We ran optB86b-vdW on orthorhombic NbReSe4 (Pmma) and found that its volume per atom is 20.9 Å3/atom.

We ran r2SCAN+U+rVV10 on cubic Cs2MnBr6 (Fm-3m) and found that its volume per atom is 32.6 Å3/atom.

When tetragonal Rb2(N3)Br (I4/mmm) is calculated with PBEsol, the volume per atom is 24.0 Å3/atom.

When Mg2Hg2Al (P3) is calculated with r2SCAN, the volume per atom is 19.8 Å3/atom.

When Li2MgIn2 (P4/mbm) is calculated with r2SCAN, the volume per atom is 20.9 Å3/atom.

When monoclinic WSeBr4 (P21) is calculated with r2SCAN+rVV10, the volume per atom is 30.0 Å3/atom.

When rhombohedral NaUO3F (R3m) is calculated with r2SCAN+rVV10, the volume per atom is 13.2 Å3/atom.

We ran PBEsol on rhombohedral Ca4BiAsI2 (R-3m) and found that its volume per atom is 32.0 Å3/atom.

When NiZn3 (Fm-3m) is calculated with r2SCAN, the volume per atom is 12.6 Å3/atom.

When RhGa2Al (P42/mnm) is calculated with r2SCAN, the volume per atom is 17.1 Å3/atom.

We ran r2SCAN on orthorhombic VPd2 (Immm) and found that its volume per atom is 14.4 Å3/atom. In the lab, it shows a volume of 14.18 Å³/atom (diffraction).

When trigonal HgI2 (P-3m1) is calculated with r2SCAN+rVV10, the volume per atom is 36.2 Å3/atom. In the lab, HgI2 (P42/nmc) shows a volume of 39.67 Å³/atom (200 K, diffraction).

When tetragonal LaSBr (P4/nmm) is calculated with PBE, the volume per atom is 29.0 Å3/atom.

When rhombohedral Ra4AuHg2Tl (R-3m) is calculated with PBEsol, the volume per atom is 36.4 Å3/atom.

When half-Heusler LiZnAs is calculated with r2SCAN, the volume per atom is 16.8 Å3/atom.

We ran r2SCAN+rVV10 on RbHgAs (P63/mmc) and found that its volume per atom is 31.4 Å3/atom.

When CaNiZnGe2 (I-4m2) is calculated with r2SCAN, the volume per atom is 17.3 Å3/atom.

When Ti(SeO3)2 (Pa-3) is calculated with HSE06, the volume per atom is 15.1 Å3/atom. When Ti(SeO3)2 (P21/c) is measured, the volume is 13.75 Å³/atom (diffraction).

When α-P3N5 (C2/c) is calculated with r2SCAN, the volume per atom is 12.3 Å3/atom. Experimentally, P3N5 (Imm2) has a volume of 9.25 Å³/atom (diffraction).

We ran r2SCAN+rVV10 on monoclinic BeC2N3Te (C2/m) and found that its volume per atom is 15.2 Å3/atom.

We ran r2SCAN+rVV10 on trigonal Rb2In4O7 (P-31m) and found that its volume per atom is 15.5 Å3/atom.

We ran r2SCAN on monoclinic BaAg2Te2 (C2/m) and found that its volume per atom is 31.4 Å3/atom.

When RaBiO2Br (I41/amd) is calculated with r2SCAN+rVV10, the volume per atom is 23.9 Å3/atom.

We ran r2SCAN on orthorhombic RbBi2F7 (Cmcm) and found that its volume per atom is 17.8 Å3/atom.

We ran r2SCAN on hexagonal Li5Pt (P6/mmm) and found that its volume per atom is 15.0 Å3/atom.

We ran r2SCAN on MgPd2Cd (P4/mmm) and found that its volume per atom is 16.3 Å3/atom.

We ran r2SCAN on monoclinic MgIn2Se4 (P21/m) and found that its volume per atom is 28.2 Å3/atom.

When TiNiSi-type LaPtSn (Pnma) is calculated with r2SCAN, the volume per atom is 24.2 Å3/atom. When it is measured, the volume is 23.63 Å³/atom (diffraction).

When AgZn2GaTe4 (P-42m) is calculated with r2SCAN+rVV10, the volume per atom is 29.1 Å3/atom.

We ran r2SCAN on hexagonal SrAl2P2 (P63/mmc) and found that its volume per atom is 22.8 Å3/atom.

When RbN3 (Immm) is calculated with r2SCAN+rVV10, the volume per atom is 21.2 Å3/atom.

When monoclinic K2Li3InO4 (P21/c) is calculated with r2SCAN, the volume per atom is 13.3 Å3/atom.